[HSE06] TaMnO2F4 (P4/mmm, tetragonal), 1 + 1 superlattice: density of states within about 0.4 eV of the Fermi level = 0.048 states/eV per atom, spin polarisation near the Fermi level = 59.45 %, largest spin moment on one atom = 3.761 μB
[SevenNet-0+D3(BJ) (machine-learned potential)] Ag4Si2TeSSe4 (Cm), 1 + 1 superlattice: elastic Debye temperature = 147.2 K
[r2SCAN] Y2Pt2NiPdIn2 (P3m1), 1 + 1 superlattice: volume = 19.6 Å³ per atom
[HSE06] CuInSeS (P-4), 2 + 2 superlattice: calculated band gap = 0.99 eV; vs measured: CuInSeS (I-42d): band gap 1.25 eV (powder, diffuse reflectance)
[SOGGA] TaNbCr3Co (P2/c), 2 + 2 superlattice: density of states within about 0.4 eV of the Fermi level = 1.319 states/eV per atom, spin polarisation near the Fermi level = -0.57 %, largest spin moment on one atom = 0.387 μB
[PBEsol] Ba3STeSe (P2/m, monoclinic), 1 + 1 superlattice: volume = 36.4 Å³ per atom
[PBEsol] Cu3Sn (P63/mmc): volume = 13.9 Å³ per atom; vs measured: Cu3Sn (Cmcm): volume 14.28 Å³/atom (293 K, diffraction)
[mTASK] Te2Se, sheet, two layers, turned 180°, Te over Se (remark: doubtful): electron affinity = 4.98 eV
[r2SCAN-L] Hf3Pt2Ni (P21/m) (remark: doubtful: it includes the strain energy of another functional's geometry): formation energy = -0.90 eV per atom
[PET-OMat-S (machine-learned potential)] AgAuAl2S4 (P3m1, trigonal), 2 + 2 superlattice: volume = 18.6 Å³ per atom
[MACE-MPA-0 (machine-learned potential)] Hf2Zr2MnFe3 (P4/mmm, tetragonal), 4 + 4 superlattice: bulk modulus = 139 GPa
[GFN1-xTB (tight binding)] AgCu2I4 (P-42m): density of states within about 0.4 eV of the Fermi level = 1.523 states/eV per atom
[WC] Heusler TiCo2Sn (Fm-3m, cubic): density of states within about 0.4 eV of the Fermi level = 0.587 states/eV per atom, spin polarisation near the Fermi level = -3.70 %, largest spin moment on one atom = 0.940 μB; vs measured: ordered moment 1.03 μB (for Co, Moment per Co)
[LDA] Sr2CeZrN4 (P2/m, monoclinic), 1 + 1 superlattice (remark: doubtful: it includes the strain energy of another functional's geometry): formation energy = -1.57 eV per atom
[r2SCAN] ordered Zr2Si0.5Ge0.5 (P4/mbm, tetragonal), 2 + 2 superlattice: volume = 19.7 Å³ per atom
[LDA+SOC] CsMnBr3 (P63/mmc) (remark: not the ground state): magnetic moment = 1.00 μB per atom
[PBEsol] Zr2Pd4ZnGa (P-3m1), 1 + 1 superlattice: formation energy = -0.71 eV per atom
[rVV10] CoNi3Se4 (P-43m, cubic): density of states within about 0.4 eV of the Fermi level = 0.904 states/eV per atom, spin polarisation near the Fermi level = 10.51 %, largest spin moment on one atom = 1.173 μB, magnetocrystalline anisotropy (positive for an easy axis) = 0.000 meV/atom, magnetocrystalline anisotropy per volume (positive for an easy axis) = 0.000 MJ/m³, orbital moment of the most magnetic element = 0.052 μB
[PBEsol] PtPdNiAl (Pmmm, orthorhombic): magnetic moment = 0.11 μB per atom
[PBEsol] hexagonal TiB2: density of states within about 0.4 eV of the Fermi level = 0.139 states/eV per atom
[PBEsol+DMFT] SrCo2Ga (Pmmn, orthorhombic): calculated band gap = 0.00 eV
[r2SCAN+rVV10] HfNbCSe (P-6m2, hexagonal) (remark: doubtful: it includes the strain energy of another functional's geometry): formation energy = -1.10 eV per atom
[MACE-MPA-0 (machine-learned potential)] ZrNbFe (Pmmn, orthorhombic), 2 + 2 superlattice: volume = 17.0 Å³ per atom
[HSE06] Ta5Ru (Cmmm, orthorhombic): volume = 17.1 Å³ per atom